According to DFT (r2SCAN), Co3V3O8 [R-3m, No. 166] (remark: the magnetic order is undecided) has a net moment of 0.14 μB per atom.
According to DFT (PBEsol), LiSi2BO6 [P1] has a net moment of 0.00 μB per atom.
According to DFT (PBEsol), Na2RaCdSb2 [Pmc21, No. 26] has a net moment of 0.00 μB per atom.
At the r2SCAN+rVV10 level, lutetium(III) hydroxide (Lu(OH)3) [P63, No. 173] shows a net moment of 0.00 μB per atom.
According to DFT (r2SCAN), Ba2Mg14Pt3 [R-3m, No. 166] has a net moment of 0.00 μB per atom.
According to hybrid DFT (HSE06), KCoF4 [Cmcm, No. 63] has a net moment of 0.00 μB per atom.
At the HSEsol level, CsScTe2 [I-42d, No. 122] shows a net moment of 0.00 μB per atom.
At the DFT (r2SCAN) level, Li3WO3F3 [Cm, No. 8] shows a net moment of 0.00 μB per atom.
According to DFT (r2SCAN), HfMn5Ni [I4mm] has a net moment of 0.66 μB per atom.
At the DFT (PBE) level, KBiTi2O6 [I4mm, No. 107] shows a net moment of 0.00 μB per atom.
At the DFT (r2SCAN) level, La3CuSnS7 [P63, No. 173] shows a net moment of 0.00 μB per atom.
According to DFT (r2SCAN), Ca3LuGeSi5 [Amm2] has a net moment of 0.00 μB per atom.
At the r2SCAN+rVV10 level, AgTaI6 [C2221, No. 20] shows a net moment of 0.00 μB per atom.
At the DFT (r2SCAN) level, calcium lanthanum sulfide (CaLa2S4) [Cmc21, No. 36] shows a net moment of 0.00 μB per atom.
According to hybrid DFT (HSE06), LiCaBi [P-62m] has a net moment of 0.00 μB per atom.
According to r2SCAN+U, BaLaNiO4 [I4mm, No. 107] (remark: the magnetic order is undecided) has a net moment of 0.14 μB per atom.
According to DFT (r2SCAN), cadmium orthogermanate (Cd2GeO4) [I-42d, No. 122] has a net moment of 0.00 μB per atom.
At the DFT (r2SCAN) level, Mn2CoGa [Imm2] shows a net moment of 0.00 μB per atom. In the lab, Mn2CoGa (F-43m) shows a net moment of 0.512 μB/atom (at 2 K, by magnetometry, on a single crystal).
According to DFT (r2SCAN), GaGe3O6 [Pmn21, No. 31] has a net moment of 0.00 μB per atom.
At the DFT (r2SCAN) level, YPd3Si2 [Imma, No. 74] shows a net moment of 0.00 μB per atom.
At the r2SCAN+U level, cobalt(II) chromate (CoCrO4) [F-43m, No. 216] shows a net moment of 0.50 μB per atom.
At the r2SCAN+rVV10 level, PbSbO2I [Cmcm, No. 63] shows a net moment of 0.00 μB per atom.
At the DFT (PBE) level, LiPdAl2 [Fm-3m, No. 225] shows a net moment of 0.00 μB per atom.
According to DFT (r2SCAN), Li2NiGa2 [R-3m, No. 166] has a net moment of 0.00 μB per atom.